First-principles data

PBEsol run on rhombohedral DyPo (space group R-3m), (11-20) biaxial strain, ε = +2.4% finished: D(E) averaged from about 0.4 eV below to about 0.4 eV above EF = 2.542 states/eV per atom, largest local spin magnetic moment μ_spin = 4.428 μ_B, strain energy Es = 8.892 meV/atom, mean in-plane normal stress in the tension-positive convention = 1.807 GPa
LDA run on trigonal Se (space group P3_221) (remark: doubtful: it relaxed to a cell whose proportions differ from the given one's by over 8%) finished: volume per atom = 23 Å³ per atom; vs experiment: volume 26.10 Å³/atom (diffraction)
PBEsol run on tetragonal CoCuAl (space group I4mm), uniaxial strain ε = -0.75% along [100] finished: D(E) averaged from about 0.2 eV below to about 0.2 eV above EF = 0.522 states/eV per atom, average Fermi velocity = 3.632 10⁵ m/s
PBEsol run on Cd2Zn4S2TeSe3 (space group Cm), -2% uniaxial strain along [001] finished: hole effective mass (harmonic mean over directions) = 0.227 mₑ, strain energy Es = 2.069 meV/atom, σ (uniaxial, tension positive) = -1.289 GPa
PBEsol+DMFT run on hexagonal BaCo2Ge (space group P6_3/mmc) finished: calculated energy gap = 0.0 eV
HISS run on hcp Ar (space group P63/mmc), at 2 GPa finished: electron band mass = 0.52 mₑ; vs experiment: Ar (solid, Fm-3m) at ambient pressure: electron mass 0.45 m_e (from Wannier series of methyl iodide impurity, impurity absorption spectra)
PBEsol run on Ti3V2 (space group R-3m) finished: volume per atom = 15 Å³ per atom
HSE06 run on orthorhombic La3NbO7 (space group Pnma), (100) biaxial strain, ε = +1.2% (remark: doubtful) finished: electron band mass = 1.57 mₑ
LDA run on monoclinic Ag2FeSiS4 (space group Pc), parallel spin alignment finished: D(E) averaged from about 0.4 eV below to about 0.4 eV above EF = 0.374 states/eV per atom, spin polarization near EF = -87.35 %, largest local spin magnetic moment μ_spin = 2.974 μ_B
LDA+U run on trigonal ULa2O6 (space group P-3m1) (remark: without LO-TO splitting) finished: highest-frequency Γ mode without LO–TO splitting = 681 cm⁻¹
PBEsol run on trigonal Cd3Hg2ZnTe6 (space group P3m1) finished: volume per atom = 33 Å³ per atom
r2SCAN run on triclinic CsGaBr6 (space group P1) finished: volume per atom = 40 Å³ per atom
EAM (force field) run on tetragonal Fe5Co4Pt (space group P4/mmm), uniaxial strain ε = +2.4% along [001] (remark: doubtful: it relaxed to a cell whose proportions differ from the given one's by over 8%) finished: strain energy Es = 1.736 meV/atom, σ (uniaxial, tension positive) = 1.990 GPa
r2SCAN+D4 run on C8H10N14O4 (space group P-1), +1% biaxial strain in the (001) plane finished: hole effective mass (harmonic mean over directions) = 1.956 mₑ
r2SCAN run on SrCa3Pt2Pd (space group R-3m), R-3m order with 25% unlike pairs finished: mass density = 6.673 g cm⁻³, ⟨dNN⟩ = 2.981 Å, unit-cell edge length a = 5.008 Å, unit cell dimension c = 48.41 Å
HSE06 run on C24H56BiI9N4 (space group P-1), +3% uniaxial strain along [010] (remark: doubtful: the cell may not be fully relaxed) finished: volume per atom = 14 Å³ per atom; vs experiment: unstrained C24H56BiI9N4 (P-1): volume 12.49 Å³/atom (290 K, diffraction)
HSE06 run on TaCrGe (space group P-62m) finished: volume per atom = 14 Å³ per atom
LDA run on rhombohedral CaAgTeBr (space group R-3m), using the CaAgTeI cell parameters finished: hole effective mass (harmonic mean over directions) = 0.521 mₑ
vdW-DF2 run on cubic TaMoW2 (space group Fm-3m) (remark: doubtful) finished: average Fermi velocity = 7.454 10⁵ m/s
r2SCAN run on tetragonal CoSn4 (space group P4/nbm), (001) biaxial strain, ε = +0.5% (remark: doubtful) finished: D(E) averaged from about 0.2 eV below to about 0.2 eV above EF = 0.480 states/eV per atom, strain energy Es = 0.663 meV/atom, mean in-plane normal stress in the tension-positive convention = 0.911 GPa
HSE06 run on tetragonal ZrNbSi2P2 (space group P4mm) finished: calculated energy gap = 0.0 eV
PBEsol run on rhombohedral SrAg3 (space group R-3m) finished: volume per atom = 24 Å³ per atom
SCAN run on hexagonal Mn4CdGaC2 (space group P-6m2), using the Mn4ZnGaC2 cell parameters finished: magnetic moment per atom = 1.2 μ_B/atom
rev-vdW-DF2 run on Ge4SSe3 (space group Pm), -2% uniaxial strain along [010] finished: electron band mass = 0.25 mₑ